| Crystal | Symmetry | Case | Theory | Remark | Result | measured |
|---|---|---|---|---|---|---|
| B$_{3}$P$_{2}$Sb | P3m1, #156 | - | HISS | - | calculated bandgap 0.79 eV | - |
| cubic double perovskite Ba$_{2}$BiTaO$_{6}$ | - | - | LDA | - | mean atomic volume 15.3 A^3/atom | - |
| GaSbSe$_{4}$ | P-42c, #112 | - | rVV10 | - | ΔE$_{f}$ -0.17 eV atom⁻¹ | - |
| Li$_{2}$HgSiSe$_{4}$ | I-42m, #121 | - | PET-OMAD-S+D3(BJ) (machine-learned potential) | - | Voigt–Reuss–Hill shear modulus 13.45 GPa; VRH-averaged elastic modulus E 36.52 GPa; elastic stiffness constant C$_{11}$ 60.47 GPa; elastic stiffness constant C$_{12}$ 43.28 GPa; elastic stiffness constant C$_{13}$ 33.14 GPa; elastic stiffness constant C$_{33}$ 49.73 GPa | - |
| TlInSeCl$_{6}$ | I-4, #82 | - | PET-MAD-S 1.6 (machine-learned potential) | - | ΔE$_{f}$ -0.77 eV atom⁻¹ | - |
| gamma-FeSi$_{2}$ | - | +1.2% biaxial strain in the (001) plane | MS-PBEl | - | DOS near E$_{F}$ (about ±0.2 eV) 0.872 states/eV per atom; average Fermi velocity 4.116 10⁵ m/s; total energy per atom referenced to zero strain 1.341 meV per atom; mean in-plane stress σ$_{∥}$ (positive = tensile) 1.568 GPa | - |
| Ni$_{6}$Ge$_{2}$Si | P-62m, #189 | -1% biaxial strain in the (0001) plane | PET-OMat-S (machine-learned potential) | - | total energy per atom referenced to zero strain -0.045 meV per atom; mean in-plane stress σ$_{∥}$ (positive = tensile) 0.055 GPa | - |
| MgAl4As4Se | R3m | - | HSE06 | - | ΔE$_{f}$ -0.76 eV atom⁻¹ | - |
| Ta$_{4}$Mo | R-3m, #166 | +2.25% uniaxial strain along [11-20], other dimensions held | OFR2 | - | DOS near E$_{F}$ (about ±0.2 eV) 1.093 states/eV per atom; total energy per atom referenced to zero strain 7.629 meV per atom; uniaxial stress σ (positive in tension) 6.539 GPa | - |
| Bi2S2Se | R-3m | +1.6% uniaxial strain along [1-100], other dimensions held | HSE06+D3(BJ) | - | calculated bandgap 1.21 eV | - |
| Na$_{4}$GaICl$_{4}$ | C2/m, #12 | - | r²SCAN | - | orientationally averaged electronic relative permittivity ε$_{r}$,∞ 3.029; long-wavelength index of refraction (isotropic average) 1.740 | - |
| LuOH | R-3m, #166 | - | PBEsol | - | electron band mass 0.69 m₀ | - |
| Sc$_{4}$GeO$_{8}$ | C2/m, #12 | - | TASK | - | calculated bandgap 4.76 eV | - |
| RbCrS2 | R3m | -1% biaxial strain in the (10-10) plane | revTPSS | - | largest single-site spin moment (m$_{max}$) 2.993 μ_B | - |
| ZnGeAs2 | R3m | on the lattice of ZnSnAs2 | HSE06 | - | calculated bandgap 0.00 eV | unstrained ZnGeAs2 (I-42d): band gap = 1.15 eV |
| Pb$_{4}$SSe$_{2}$Te | R3m, #160 | - | vdW-DF-C09 | doubtful | electron band mass 0.13 m₀ | - |
| YCuPdIn | F-43m, #216 | - | PET-OMat-S (machine-learned potential) | without LO-TO splitting | highest optical phonon frequency at Γ 168 1/cm | - |
| Lu$_{2}$SnSe | R-3m, #166 | - | LDA | - | DOS near E$_{F}$ (about ±0.2 eV) 0.422 states/eV per atom; average Fermi velocity 4.236 10⁵ m/s | - |
| InBiS$_{3}$ | C2/m, #12 | - | rVV10 | - | calculated bandgap 1.11 eV | InBiS3 (Pnma): band gap = 1.3 eV (film, 500 nm, optical absorption) |
| YCuAu2 | I4/mmm | - | r2SCAN+SOC | doubtful: it includes the strain energy of another functional's geometry | ΔE$_{f}$ -0.54 eV atom⁻¹ | - |
| KHSe | Ama2 | - | MGGAC | - | electron band mass 0.50 m₀ | - |
| ScZrRhCu | F-43m, #216 | +0.75% biaxial strain in the (001) plane | LDA (VWN) | - | DOS near E$_{F}$ (about ±0.2 eV) 0.775 states/eV per atom; average Fermi velocity 3.793 10⁵ m/s | - |
| Au$_{2}$AsPSe$_{8}$ | P1, #1 | - | rVV10 | - | mean atomic volume 29.0 A^3/atom | - |
| SrB$_{2}$SiS$_{6}$ | P1, #1 | on the lattice of BaB2SiS6 | r²SCAN | without LO-TO splitting | highest optical phonon frequency at Γ 697 1/cm | - |